| formula | space group | case | functional | remark | result | observed |
|---|---|---|---|---|---|---|
| O2 Te1 V2 | I4_1md | at 5 GPa | SCAN | - | near-Fermi-level density of states (DOS, window half-width ≈ 0.2 eV) 0.529 states/eV per atom; spin polarization ratio near the Fermi energy 74.43 %; highest spin moment of any atom 1.479 μB | - |
| Mg1 O6 Zn5 | P3m1 | -1.5% biaxial strain in the (10-10) plane | DFT-PBEsol | - | cell length c 15.36 angstrom; mass density 5.288 g/cm3; mean nearest-neighbor separation 1.964 angstrom; min. Mg–1NN distance 1.954 angstrom; maximum distance from Mg to its first-shell neighbors 1.973 angstrom; perpendicular strain ε⊥ along the (10-10) normal 1.692 % | - |
| Mo1 O6 W1 | P4/mmm | at 3 GPa | DFT-PBE | - | cell length a 5.388 angstrom; cell length c 3.810 angstrom; mass density 5.642 g/cm3; mean nearest-neighbor separation 1.902 angstrom; min. W–1NN distance 1.905 angstrom; maximum distance from W to its first-shell neighbors 1.910 angstrom | - |
| N1 Ru1 W1 | P4/nmm | -2.4% uniaxial strain along [100] | DFT (r2SCAN) | - | near-Fermi-level density of states (DOS, window half-width ≈ 0.2 eV) 0.691 states/eV per atom; E_strain 11.15 meV per atom; applied uniaxial stress (σ > 0 for tension) -12.79 GPa | - |
| Fe2 Ni4 Pd1 Pt1 | Pmm2 | - | PET-OMat-S (machine-learned potential) | - | formation enthalpy -0.11 eV atom⁻¹ | - |
| lanthanum copper oxysulfide (LaCuOS) | P4/nmm | -1.5% uniaxial strain along [110] | DFT-PBEsol | - | E_strain 1.515 meV per atom; applied uniaxial stress (σ > 0 for tension) -1.928 GPa | - |
| C1 Hf2 N3 Ti6 | C2/m | -4.5% uniaxial strain along [100] | DFT (r2SCAN) | - | cell length a 9.682 angstrom; b lattice parameter 6.254 angstrom; cell length c 5.187 angstrom; mass density 7.388 g/cm3; mean nearest-neighbor separation 2.103 angstrom; min. Ti–1NN distance 2.082 angstrom | - |
| Ge3C | P3m1 | - | DFT-PBEsol | - | V/N 17.1 Å3/atom | - |
| La1 O2 S1 Ti1 | P4/mmm | - | DFT-PBEsol | - | lowest optical phonon frequency at Γ (imaginary shown as negative) -124.9 cm^-1 | - |
| O8 Si1 Sn3 | Immm | - | PBE0@PBE | - | theoretical band-gap energy 3.64 eV | - |
| Ni2 Sn1 | P6_3/mmc | - | DFT-PBEsol | - | V/N 13.5 Å3/atom | - |
| La2 Lu2 Sn3 | P-6m2 | at 1.5 GPa | LAK | - | V/N 38.0 Å3/atom | - |
| rutile SnO2 | P42/mnm | +2.25% shear strain between [100] and [001] | DFT-PBE | - | theoretical smallest direct gap 0.679 eV | unstrained SnO2 (P42/mnm): band gap = 3.5 eV (approximate) |
| mercuric telluride (HgTe) | P3_221 | - | DFT-PBE | - | me* 0.50 m_e | HgTe (F-43m): electron mass = 0.029 m_e (2e+15 carriers per cm³, bulk) |
| Ge1 Si7 | I-42m | -1.5% biaxial strain in the (001) plane | HSE06@PBE | - | theoretical band-gap energy 0.90 eV | - |
| Cd1 S5 Se1 Zn5 | P3m1 | +2% biaxial strain in the (11-20) plane | PBEsol+U | - | theoretical smallest direct gap 1.053 eV | - |
| C2 W1 | P6_222 | - | DFT (r2SCAN) | - | theoretical band-gap energy 0.00 eV | - |
| Fe2CoNi | P4/mmm | - | PET-OMat-S (machine-learned potential) | - | V/N 11.5 Å3/atom | - |
| barium disulfide (BaS2) | C2/c | - | WC | - | V/N 28.5 Å3/atom | volume = 29.04 Å³/atom (diffraction) |
| Lu1 O3 Y1 | P3m1 | +3% biaxial strain in the (0001) plane, other dimensions held | HSE06@PBE | - | theoretical band-gap energy 5.41 eV | - |
| Al2 Mo5 Ru1 | P-4m2 | - | DFT-PBEsol | - | V/N 14.7 Å3/atom | - |
| Cu1 La1 S2 | P2_1/c | +2% uniaxial strain along [010] | DFT-PBEsol | - | me* 0.45 m_e | - |
| FeCo2Ni | P4/mmm | - | DFT (LDA) | doubtful | near-Fermi-level density of states (DOS, window half-width ≈ 0.2 eV) 1.087 states/eV per atom; spin polarization ratio near the Fermi energy -26.76 % | - |
| Mo1 N2 V1 | P-6m2 | - | SevenNet-0 (machine-learned potential) | - | formation enthalpy -0.60 eV atom⁻¹ | - |